Computed values

Calculations on Zr3S3Se2Te (space group P3m1) with r²SCAN+D3(BJ) yield a cell volume per atom of 25 A^3/atom.
With SevenNet-0 (machine-learned potential), we obtain for InGa4Al2N7 (space group R3m) a cell volume per atom of 12 A^3/atom.
Calculations on dicobalt carbide (space group P-31m) with r2SCAN yield a cell volume per atom of 9 A^3/atom. When Co2C (Pnnm) is measured, the volume is 9.38 Å³/atom (diffraction).
With PET-OMat-S (machine-learned potential), we obtain for Ir5CoAl4 (space group P4/mmm) a cell volume per atom of 14 A^3/atom.
With r2SCAN, we obtain for Cu2NiSn3 (space group Cmmm) a cell volume per atom of 18 A^3/atom.
With GFN1-xTB (tight binding), we obtain for NbW8 (space group I4/mmm) a cell volume per atom of 17 A^3/atom.
Calculations on AgGeSeF (space group P4/nmm) with PBEsol yield a cell volume per atom of 17 A^3/atom.
With MACE-MPA-0 (machine-learned potential), we obtain for Sr4Zr4O11 (space group Amm2) a cell volume per atom of 15 A^3/atom.
With r2SCAN, we obtain for Ga2SSe2 (space group Immm) a cell volume per atom of 21 A^3/atom.
With OFR2, we obtain for Li2HgGeS3Se (space group Cm) a cell volume per atom of 22 A^3/atom.
With r2SCAN, we obtain for Ca4Mn3Zn (space group Pmm2) (at 3 GPa) a cell volume per atom of 25 A^3/atom.
With MACE-MPA-0 (machine-learned potential), we obtain for In3GaAl3P7 (space group R3m) (-2% biaxial strain in the (0001) plane) a cell volume per atom of 23 A^3/atom.
Calculations on Sm2Au2In (space group Cmmm) with PBEsol yield a cell volume per atom of 25 A^3/atom.
Calculations on C2H5N11O2 (space group P-1) (at 1.5 GPa) with rVV10 yield a cell volume per atom of 10 A^3/atom. Measurements on C2H5N11O2 (P-1) at ambient pressure find a volume of 10.44 Å³/atom (153 K, diffraction).
With HSE06, we obtain for CaPt2GeSi (space group P4/nmm) a cell volume per atom of 18 A^3/atom.
Calculations on cadmium sulfide (space group R3m) with r2SCAN yield a cell volume per atom of 25 A^3/atom. Measurements on CdS (F-43m) find a volume of 24.81 Å³/atom (diffraction).
With r2SCAN, we obtain for SrGaSiH (space group P3m1) (+1.2% biaxial strain in the (10-10) plane) a cell volume per atom of 19 A^3/atom. In the lab, unstrained SrGaSiH (P3m1) shows a volume of 19.00 Å³/atom (diffraction).
With r2SCAN, we obtain for ruthenium monoboride (space group P-6m2) a cell volume per atom of 10 A^3/atom.
With r²SCAN+D3(BJ), we obtain for CdI2-type silicon disulfide (at 4 GPa) a cell volume per atom of 17 A^3/atom. In experiments on SiS2 (I-42d) at ambient pressure, the volume is 21.34 Å³/atom (diffraction).
With PBEsol, we obtain for PbHgS2 (space group P4/mmm) a cell volume per atom of 23 A^3/atom.
With PET-MAD-S 1.6 (machine-learned potential), we obtain for rock salt gallium telluride a cell volume per atom of 25 A^3/atom. As measured, GaTe (C2/m) has a volume of 29.94 Å³/atom (diffraction).
With r2SCAN, we obtain for CaYSe2 (space group R-3m) (+1.5% biaxial strain in the (0001) plane) a cell volume per atom of 25 A^3/atom.
Calculations on praseodymium gallate (space group Pm-3m) with MACE-MPA-0 (machine-learned potential) yield a cell volume per atom of 12 A^3/atom.
Calculations on ordered Cd0.25Hg0.25Zn0.5S (space group Pm) with WC yield a cell volume per atom of 22 A^3/atom.
With PBEsol, we obtain for lanthanum ferrite (space group Imma) (remark: doubtful) a cell volume per atom of 11 A^3/atom. In the lab, LaFeO3 (Pnma) shows a volume of 12.11 Å³/atom (diffraction).
With LDA, we obtain for C18H15BrF3NO (space group P1) a cell volume per atom of 9 A^3/atom. In the lab, it shows a volume of 10.73 Å³/atom (233 K, diffraction).
With r2SCAN, we obtain for Ti2CuAl (space group Pmmm) (at 8 GPa) a cell volume per atom of 14 A^3/atom.
Calculations on YNaGe2S4 (space group P2/m) with LDA yield a cell volume per atom of 20 A^3/atom.
With vdW-DF2, we obtain for ordered Ga0.2In0.8As0.4Sb0.6 (space group I-4m2) (+2% uniaxial strain along [100]) a cell volume per atom of 36 A^3/atom.
With PBEsol, we obtain for Sr2YScAg4Zn4 (space group C2/m) a cell volume per atom of 22 A^3/atom.
With rVV10, we obtain for xenon (space group Im-3m) (at 1.5 GPa) a cell volume per atom of 47 A^3/atom.
Calculations on ZnMgAsO4F (space group C2/c) with PBEsol yield a cell volume per atom of 11 A^3/atom.